Compound  Symmetry  System  experiment  Method  Remark  Result
CuGa₄Ir  P4/mmm, #123  -  -  OFR2  -  volume 16.2 Å³/atom
AgGa₃  P4/mmm, #123  -  -  HSEsol+SOC  -  density of states within about 0.2 eV of the Fermi level 0.285 states/eV per atom
HfS₃SnTe  P3m1, #156  on the lattice of TiSnS3Te  -  SCAN+rVV10  -  theoretical band gap 0.00 eV
Ru2Al3  I4/mmm  -1.5% biaxial strain in the (110) plane  -  revTPSS  -  volume 13.2 Å³/atom
Rb2MoI4Br2  I4/mmm  -  -  DFT-LDA  -  theoretical band gap 0.00 eV
titanium dioxide-II  Pbcn, #60  +5.4% shear strain between [001] and [100]  TiO2 (Pbcn): band gap 3.18 eV (powder, nanostructure, valence-loss EELS and UV-VIS diffuse reflectance)  r²SCAN+D3(BJ)-ATM  -  theoretical band gap 3.00 eV
CaSnBr4  C2/m  -  -  DFT (r2SCAN)  -  theoretical band gap 2.82 eV
TiV3C4  Pmm2  -  -  DFT (r2SCAN)  -  volume 11.7 Å³/atom
Ag₂HgSe₂SiTe₂  Pc, #7  -  -  hybrid DFT (HSE06)  -  theoretical band gap 1.03 eV
Cu2InBSe4  I-4  -  -  DFT (PBEsol)  -  lowest optical phonon at the zone centre (negative if imaginary) 57.74 cm⁻¹
ordered TiNiCuIn₀.₅Al₀.₅  P4̄m2, #115  on the lattice of Ti2Pt2Cu2InAl  -  BEEF-vdW  -  density of states within about 0.2 eV of the Fermi level 0.614 states/eV per atom
NbNi₂Rh  P4/mmm, #123  -  -  SevenNet-l3i5 (machine-learned potential)  -  energy of formation -0.33 eV/atom
Al₄AsS₃  I4/mmm, #139  +3.6% uniaxial strain along [001], other dimensions held  -  TM  -  theoretical band gap 0.00 eV
TaIr2Cu  I4/mmm  +1.6% biaxial strain in the (001) plane  -  OFR2  -  density of states within about 0.2 eV of the Fermi level 0.477 states/eV per atom; mean Fermi velocity 5.477 10⁵ m/s; energy relative to the unstrained cell 4.492 meV/atom; mean in-plane stress, positive in tension 3.291 GPa
Fe₃Ga₂InIr₃Ti₃  Imm2, #44  -  -  DFT (PBEsol)  -  bulk modulus 227 GPa
CY₃  R3̄m, #166  -  -  DFT (r2SCAN)  -  phonon-limited resistivity at 300 K 150.5 μΩ cm
Hf₂N₄NbZr  P4/mmm, #123  -  -  DFT (PBEsol)  without LO-TO splitting  top optical phonon 593 cm-1
Ruddlesden-Popper Sr2TiO4  I4/mmm  +2.25% shear strain between [001] and [110]  -  LAK  -  energy relative to the unstrained cell 1.619 meV/atom; shear stress 1.646 GPa
K2AlH5  P4/mmm  -  -  DFT (r2SCAN)  -  static permittivity 6.4
AuGaNi₂  P4/mmm, #123  -  -  WC  -  volume 13.0 Å³/atom
MgPbYZn₂  I4̄m2, #119  -  -  OFR2  -  energy of formation -0.27 eV/atom
CsInI2  C2/c  -  -  rSCAN  doubtful: it includes the strain energy of another functional's geometry  energy of formation -1.21 eV/atom
CCaNPt  P4/nmm, #129  on the lattice of CaNiCN  -  hybrid DFT (HSE06)  -  density of states within about 0.2 eV of the Fermi level 0.143 states/eV per atom
Ba2CdF6  P-3m1  -  -  DFT (PBEsol)  -  volume 15.6 Å³/atom